DFT results

| Compound | Space group | Case | experiment | Method | V/N [A^3/atom] |
|---|---|---|---|---|---|
| cubic lanthanum titanium trioxide | Pm-3m | (001) biaxial strain, ε = -1.2% | unstrained LaTiO3 (Pm-3m): volume = 12.05 Å³/atom (diffraction) | optB88-vdW | 12.1 |
| CSi7 | Pmm2 | - | - | GFN1-xTB (tight binding) | 18.8 |
| Hf2Zr2CN3 | Imm2 | (010) biaxial strain, ε = +1% | - | PET-OMAD-S (machine-learned potential) | 12.0 |
| MnFe2Al | I4/mmm | +2% biaxial strain in the (100) plane | - | PET-OMat-S (machine-learned potential) | 11.8 |
| HfZr3CN3 | Amm2 | under uniaxial strain of -2.4% in the [001] direction | - | GGA-PBE | 12.1 |
| kesterite Cu2ZnSnSe4 | I-4 | +2% biaxial strain in the (100) plane | unstrained Cu2ZnSnSe4 (I-42m): volume = 22.93 Å³/atom (diffraction) | SevenNet-0 (machine-learned potential) | 24.2 |
| NbMo3S8 | P-6m2 | (0001) biaxial strain, ε = -1.5% | - | PBE+D3(BJ) | 17.1 |
| SnCd2Se2Te | P3m1 | at p = 1.5 GPa | - | SevenNet-0 (machine-learned potential) | 25.8 |
| Si9Ge3N16 | P1 | (100) biaxial strain, ε = -1% | - | GFN1-xTB (tight binding) | 11.6 |
| alumotantite (aluminum tantalate) | - | (010) biaxial strain, ε = +1.6% | unstrained AlTaO4 (Pbcn): volume = 10.06 Å³/atom (diffraction) | GGA-PBEsol | 10.2 |
| In2AlGaN4 | P3m1 | under uniaxial strain of +0.8% in the [11-20] direction | - | GGA-PBEsol | 13.2 |
| antimony trisulfide | R-3m | (0001) biaxial strain, ε = -1.5% | unstrained Sb2S3 (Pnma): volume = 24.38 Å³/atom (293 K, diffraction) | rVV10 | 24.8 |
| scandium aluminate | R3 | R3 chemical order, 50% hetero-pairs | ScAlO3 (Pnma): volume = 9.30 Å³/atom (283 K, diffraction) | rigid-ion Morse (force field) | 10.1 |
| TiCoSi | Pnma | under uniaxial strain of +1.5% in the [010] direction | - | PET-MAD-S 1.6 (machine-learned potential) | 12.9 |
| PtAg3 | Pm-3m | - | - | PW91 | 17.1 |
| CuPt-ordered Ga2PAs | - | - | - | PW91 | 22.5 |
| CuAlF4 | Cmmm | at p = 2 GPa | - | SevenNet-l3i5+D3(BJ) (machine-learned potential) | 11.4 |
| PtAgCu4 | Pm | - | - | GGA-PBE | 13.5 |
| Sc3CoC4 | Immm | -1% uniaxial strain along [100] | unstrained Sc3CoC4 (Immm): volume = 11.11 Å³/atom (293 K, diffraction) | PET-OMat-S (machine-learned potential) | 11.1 |
| MoZr4N5 | Immm | - | - | GGA-PBEsol | 11.4 |
| BaPbH6 | R-3m | at p = 12 GPa | - | GGA-PBEsol | 10.5 |
| Bi3SbTe6 | R3m | (001) biaxial strain, ε = +0.5% | - | PET-OMat-S+D3(BJ) (machine-learned potential) | 33.5 |
| Li2PbNP | P4/mmm | - | - | PBE+D3(BJ) | 14.9 |
| Ni | Fm-3m | - | volume = 10.94 Å³/atom (293 K, diffraction) | GGA-PBE | 10.9 |